| compound | symmetry | functional | V/N [Å^3/atom] | experiment |
|---|---|---|---|---|
| ZnY2Ge2 | C2/m | r2SCAN meta-GGA | 21 | - |
| PbIr2O6 | P-31m | r2SCAN meta-GGA | 14 | - |
| NaCdF3 | R3c | r2SCAN meta-GGA | 14 | - |
| Pt4Y3Ca | Pm | r2SCAN meta-GGA | 22 | - |
| Pd3Ti3GeSi2 | P-62m | r2SCAN meta-GGA | 15 | - |
| PdRuTi2Sb2 | I-42d | r2SCAN meta-GGA | 19 | - |
| GaRhTi2 | P4/mmm | r2SCAN meta-GGA | 15 | - |
| Ti3Co2Ir | P-3m1 | r2SCAN meta-GGA | 14 | - |
| ScLaSrO4 | Cmc21 | r2SCAN meta-GGA | 15 | - |
| Pu2FrCl7 | Cmmm | r2SCAN+U | 34 | - |
| ScCuAgSe3 | Cmcm | r2SCAN+rVV10 | 20 | - |
| GaIrSc2 | P4/mmm | r2SCAN meta-GGA | 18 | - |
| Ca2Rh3PtSb4 | P-4m2 | r2SCAN meta-GGA | 22 | - |
| InZnPdHf | F-43m | r2SCAN meta-GGA | 17 | - |
| C2H10Cl2N2Pt | P4/mnc | r2SCAN+rVV10 | 10 | volume = 10.24 Å³/atom (293 K, diffraction) |
| SrTlNaI4 | Imma | r2SCAN+rVV10 | 42 | - |
| GaFeRu2 | Fm-3m | r2SCAN meta-GGA | 13 | - |
| Ga4AuPt3Y2 | P-4m2 | r2SCAN meta-GGA | 19 | - |
| CaMg3GeN4 | I41/a | r2SCAN meta-GGA | 13 | - |
| MoPrO4Br | P-1 | r2SCAN meta-GGA | 19 | - |
| Pd4NiCa2As3 | P-4m2 | r2SCAN meta-GGA | 18 | - |
| Li5FeBr8 | Cmmm | r2SCAN+U | 23 | - |
| UNa2Cl6 | P42/mnm | r2SCAN+U | 29 | - |
| BaLa4Ti4O15 | P3c1 | r2SCAN meta-GGA | 13 | - |